Sr3CoC3N3 (P63/m) by HSE06 hybrid DFT -> average electron effective mass 0.87 m₀
CoPtCu4 (P-3m1) by PET-OMat-S (machine-learned potential) (remark: without LO-TO splitting) -> highest Γ-point phonon frequency 261 cm⁻¹
rhombohedral RuCo₇Si₈ (R3) by vdW-DF2 -> DOS within ~0.4 eV of EF 0.543 states/eV per atom
Mo2Ir3B5 (Imm2), neutral C interstitial, 50-atom cell by r2SCAN meta-GGA -> DOS within ~0.4 eV of EF 0.383 states/eV per atom
Mg3MnN3 (P-3) by r2SCAN meta-GGA -> largest local magnetic moment (spin contribution) 1.880 μB
monoclinic TeSO₄ (Cc), N_O defect (site 2 of 4), 1 in 16 by HSE06 hybrid DFT -> calculated largest energy gap near the Fermi level 2.086 eV, calculated ε(lowest unoccupied) − ε(highest occupied) 2.086 eV, total magnetization of the cell 1 μB, largest local magnetic moment (spin contribution) 0.177 μB
Zr3N (R-3c) by rev-vdW-DF2 -> DOS within ~0.4 eV of EF 0.804 states/eV per atom
orthorhombic RuPd₅GeSi₂ (110) surface (Amm2), 5.2 Å film by DFT (PBEsol) -> surface energy per unit area 1.8 J m⁻²
orthorhombic Ru₄Ni (Immm) by r²SCAN+rVV10 -> DOS within ~0.2 eV of EF 0.907 states/eV per atom
orthorhombic K₂HN₃C₃O₃ (Cmcm), As_C defect (site 2 of 2), 1 in 6 by HSE06 hybrid DFT -> calculated largest energy gap near the Fermi level 2.711 eV, calculated ε(lowest unoccupied) − ε(highest occupied) 1.827 eV, total magnetization of the cell 1 μB, largest local magnetic moment (spin contribution) 0.206 μB [observed: undoped K2HN3C3O3 (Cmcm): optical gap = 4.94 eV (UV absorption cut-off edge)]
Ru2Ir3Co2 (C2/m), (100) surface, 8.7 Å film by vdW-DF2 -> work function Φ 4.8 eV
Pt5CdSi (P4/mmm) by r²SCAN+rVV10+SOC -> V/N 16 Å^3/atom
ScRh2NiB (P4/mmm), Ru substituting for Rh, 1 in 12 by WC -> DOS within ~0.4 eV of EF 0.430 states/eV per atom
tetragonal TiNi₂Ga (110) surface (P4/mmm), 4.3 Å film by DFT (PBEsol) -> calculated bandgap 0.0 eV
monoclinic Sr₂Sb₂O₂Te₃ (C2/m) by MACE-MPA-0+D3(BJ) (machine-learned potential) -> formation enthalpy -1.5 eV per atom
rhombohedral MgSc₂Au₄In (R3̄m) by SOGGA -> DOS within ~0.2 eV of EF 0.474 states/eV per atom
Ti2Cr2C3N (R-3m), neutral C vacancy (next to 6 Cr), 32-atom cell, from the pure elements by r²SCAN+rVV10 (remark: doubtful: the cells may be in different spin or electronic states, so their differences needn't come from the stated change) -> energy of formation -2.5 eV
rhombohedral Cu₂ZnO₄ (R3m), Al_Zn defect (6-fold site), 1 in 4 by r2SCAN meta-GGA -> DOS within ~0.4 eV of EF 0.744 states/eV per atom
tetragonal NbNi₁₄Zn (P4/mmm), Hᵢ× defect, 32-atom cell, from the pure elements by MACE-MPA-0 (machine-learned potential) -> energy of formation -0.2 eV
trigonal Cd₃HgZn₂Te₆ (P3m1), As_Te defect (site 6 of 6), 4.17% As by r2SCAN meta-GGA (remark: doubtful: the moment doesn't fit the electron count, so bands are partly filled on this k-mesh) -> total magnetization of the cell 0.555 μB, largest local magnetic moment (spin contribution) 0.077 μB
Ca5Zn2Al (Fmmm), neutral Zn-on-Al antisite, 32-atom cell, from the pure elements by optB88-vdW (remark: doubtful: it includes the strain energy of another functional's geometry) -> energy of formation 0.4 eV
cubic Rb₂CaCdF₆ (Fm3̄m) by DSH -> calculated largest energy gap near the Fermi level 11.04 eV, calculated ε(lowest unoccupied) − ε(highest occupied) 11.04 eV
orthorhombic Mg₃Ta₂TiOs₆ (Cmmm) by r²SCAN+SOC -> formation enthalpy -0.2 eV per atom
monoclinic Au₂Ag₅Zn₄ (C2/m), Ga_Zn defect (next to 7 Ag, 2 Au and 3 Zn), 1 in 12 by optB88-vdW -> DOS within ~0.4 eV of EF 0.227 states/eV per atom